Calculated properties

Crystal; Symmetry; measured; Theory; Result
orthorhombic Ca2SrSiH2; Pnma; -; r²SCAN; decomposition energy (negative if stable) 33 meV/atom
orthorhombic gadolinium orthochromite; -; density 7.662 g/cm³ (perovskite, from unit-cell volume); PBE+U; volumetric mass density 7.41 g/cc
rhombohedral SmRbO2; R-3m; -; r²SCAN; "volumetric mass density 6.10 g/cc; decomposition energy (negative if stable) -111 meV/atom"
triclinic InTl3Te3; P-1; -; r²SCAN+rVV10; volume 34.4 Å3/atom
cubic antiperovskite Ca3AsN; -; -; r²SCAN+rVV10; E_f -1.32 eV/atom
cubic Li4CsCl5; F-43m; -; GGA-PBE; volume 25.9 Å3/atom
orthorhombic SnBiTlS4; Pmma; -; r²SCAN; O2 uptake by weight in the first reaction step 4.8 %
tetragonal AlMnMgH6; P4/nmm; -; r²SCAN; "volumetric mass density 3.09 g/cc; decomposition energy (negative if stable) -11 meV/atom; cohesion energy 2.69 eV/atom"
KB2H7; Imm2; -; r²SCAN; E_f -0.27 eV/atom
NaZnAlN2; P42/m; -; r²SCANh; E_f -0.51 eV/atom
orthorhombic Os2RaO6; Amm2; -; r²SCAN; volume 14.0 Å3/atom
tetragonal AuKCl3; I4/mmm; -; HSE; calculated band gap 0.58 eV
monoclinic Bi2Mn2Ca; P21/m; Bi2Mn2Ca (trigonal CaAl2Si2-type, P-3m1): ordered moment 3.85 μB (for Mn, neutron diffraction); r²SCAN; "highest magnetic moment on any atom 4.36 μ_B; magnetization 0.00 T; energy by which FM order is favored over the best competing order -127 meV per magnetic atom"
monoclinic ZrMgRbF7; P21/m; -; r²SCAN; volume 13.0 Å3/atom
tetragonal TiAgLaO4; P4/nmm; -; HSE; calculated smallest direct gap 3.30 eV
In2SnTe4; I422; -; r²SCAN+rVV10; volume 33.4 Å3/atom
monoclinic B9O13Cl; C2; -; r²SCAN+rVV10; volume 10.0 Å3/atom
tetragonal Mo2SrBaO6; P4/mmm; -; GGA-PBEsol; "volumetric mass density 6.76 g/cc; electronic density of states at the Fermi level N(EF) 0.36 per eV per atom"
tetragonal Pd2YSi2; I4/mmm; -; r²SCAN; E_f -0.98 eV/atom
monoclinic Ti5Te6; C2/m; -; r²SCAN+D4; "volumetric mass density 6.22 g/cc; decomposition energy (negative if stable) 63 meV/atom; electronic density of states at the Fermi level N(EF) 0.47 per eV per atom"
hexagonal NaGeP; P63mc; -; rev-vdW-DF2; "volumetric mass density 3.22 g/cc; decomposition energy (negative if stable) -25 meV/atom"
hexagonal Ni13Y3B2; P6/mmm; -; GGA-PBE; "volumetric mass density 7.53 g/cc; decomposition energy (negative if stable) 3 meV/atom; cohesion energy 5.26 eV/atom; electronic density of states at the Fermi level N(EF) 0.73 per eV per atom"
orthorhombic Co2GdB6; Immm; -; r²SCAN; "highest magnetic moment on any atom 6.94 μ_B; magnetization 0.00 T; absolute value of the spin polarization at EF 0.0 %; energy by which FM order is favored over the best competing order -4 meV per magnetic atom"
orthorhombic barium diiodide; Pnma; -; GGA-PBEsol; "temperature coefficient of the bandgap dE_g/dT around 300 K, excluding thermal expansion -1.370 meV/K; ε∞ (PBEsol) 4.5; PBEsol static relative permittivity εr 13.7; ⟨ħω⟩ of the polar modes (PBEsol) 11 meV"
monoclinic VMnKO4; P21/c; -; r²SCAN+U; net spin moment 0.00 μ_B/atom
γ-disodium molybdate; -; Na2MoO4 (cubic, H1_1 type, Fd-3m): density 3.6 g/cm³; r²SCAN; "volumetric mass density 3.27 g/cc; decomposition energy (negative if stable) 37 meV/atom; cohesion energy 4.94 eV/atom"
monoclinic LiClO4·H2O; C2/c; -; r²SCAN; volume 10.1 Å3/atom
orthorhombic CrHfGe; Pnma; -; GGA-PBE; "highest magnetic moment on any atom 1.67 μ_B; magnetization 0.00 T; absolute value of the spin polarization at EF 0.0 %; energy by which FM order is favored over the best competing order -19 meV per magnetic atom"
monoclinic Mn6SiBC2; C2/m; -; r²SCAN; "highest magnetic moment on any atom 2.67 μ_B; magnetization 1.67 T; absolute value of the spin polarization at EF 29 %; energy by which FM order is favored over the best competing order 18 meV per magnetic atom"
La2Cd9Bi9; Cm; -; r²SCAN; volume 33.8 Å3/atom
trigonal Al2ZnNi3; P-3m1; -; GGA-PBE; "shear elastic modulus 54 GPa; elastic modulus (E) 144 GPa"
hexagonal TaCsS3; P63mc; -; DD-r²SCANH with spin-orbit coupling; calculated band gap 1.48 eV